AsBiCa2OSr2 (space group I4mm, #107), +3% biaxial strain in the (110) plane; PBEsol+D3(BJ); energy relative to the unstrained cell 16.38 meV/atom; mean in-plane stress, positive in tension 3.306 GPa
PbVO3 (space group P21/m), no spin; PBEsol; volume 14 Å³ per atom [expt.: PbVO3 (P4mm): volume = 13.53 Å³/atom (300 K, diffraction)]
Fe3CoPt4 (space group C2/m); PBEsol; net moment 1.5 μB per atom
IrTa2W2 (space group I4/mmm, #139); PBEsol; bulk modulus 286 GPa